| crystal | symmetry | system | theory | remark | result | observed |
|---|---|---|---|---|---|---|
| ScPdAuSn | F-43m | on the lattice of ScPdCuSn | r2SCAN meta-GGA | - | density of states within about 0.2 eV of the Fermi level 0.356 states/eV per atom; mean Fermi velocity 6.721 10⁵ m/s; Drude plasma energy (mean over directions) 5.191 eV; resistivity times mean free path, ρλ (mean over directions) 13.17 10⁻¹⁶ Ω m² | - |
| Zr4AgAl3 | No. 47 | - | PET-OMAD-S (machine-learned potential) | - | formation energy -0.36 eV per atom | - |
| ordered FeSn0.5Ge0.5 | No. 71 | - | AM05 | - | volume 13.2 Å³ per atom | - |
| TiSb2Rh9 | No. 164 | - | rev-vdW-DF2 | doubtful: it includes the strain energy of another functional's geometry | formation energy -0.24 eV per atom | - |
| VO2 | P63/mmc | - | HSE06+D3(BJ) | - | lowest optical phonon at the zone centre (negative if imaginary) 39.94 cm⁻¹ | - |
| CoBi | No. 194 | lattice parameters set to CoSb values | DFT (PBEsol) | - | lowest optical phonon at the zone centre (negative if imaginary) 133.3 cm⁻¹ | - |
| Ti2AgAl3 | P2/m | - | r2SCAN meta-GGA | - | density of states within about 0.4 eV of the Fermi level 0.478 states/eV per atom | - |
| MgLaSn | No. 139 | - | WC | - | calculated band gap 0.00 eV | - |
| MgLiCuSnS4 | No. 82 | +2% isotropic strain within the (001) plane | r2SCAN meta-GGA | - | volume 21.6 Å³ per atom | - |
| η-Mn3N2 | - | +1.5% isotropic strain within the (001) plane | r2SCAN+rVV10 | - | density of states within about 0.4 eV of the Fermi level 0.292 states/eV per atom; largest spin moment on one atom 3.567 μB; energy relative to the unstrained cell 4.465 meV/atom; mean in-plane stress, positive in tension 4.583 GPa | unstrained Mn3N2 (I4/mmm): ordered moment = 3.4 μB (for Mn, 11 K, neutron powder diffraction) |
| AgCu2SbO4 | No. 121 | - | r2SCAN meta-GGA | doubtful: it relaxed to a cell whose proportions differ from the given one's by over 8% | lowest optical phonon at the zone centre (negative if imaginary) -86.24 cm⁻¹ | - |
| SrAuGe3 | I4mm | - | WC | - | volume 21.4 Å³ per atom | - |
| Pt7Sn | No. 225 | - | HSE12s | - | density of states within about 0.2 eV of the Fermi level 0.885 states/eV per atom | - |
| Ga4N2AsSb | No. 25 | - | r2SCAN+rVV10 | - | density of states within about 0.2 eV of the Fermi level 0.184 states/eV per atom | - |
| ordered Rb0.5Li0.5GaS2 | No. 82 | - | HSE06 hybrid DFT | without LO-TO splitting | highest zone-center phonon frequency 369 cm⁻¹ | - |
| NiAgCu2 | No. 99 | - | MACE-MPA-0 (machine-learned potential) | - | volume 13.3 Å³ per atom | - |